| Formula | Space group | Case | Method | Computed band gap [eV] | observed |
|---|---|---|---|---|---|
| NbCdBr4 | C2/m | - | LDA | 0.00 | - |
| orthorhombic nickel monogermanide | - | uniaxial strain ε = +1.5% along [010] | PBEsol | 0.00 | - |
| tetragonal KLi2SbS4 | I-42m | +3% [110]/[001] shear strain | v2-sregTM | 2.41 | - |
| trigonal CaScLi2Ga2 | P-3m1 | - | LDA | 0.00 | - |
| rhombohedral W4C3 | R3m | - | LDA | 0.00 | - |
| BiSb3Te6 | Cm | - | HISS | 0.79 | BiSb3Te6 (alloy, R-3m): band gap 0.17 eV (FTIR absorption edge) |
| trigonal HfV2C3 | P-3m1 | - | HISS+SOC | 0.00 | - |
| monoclinic C2Si3 | C2/m | - | HSE06 | 0.00 | - |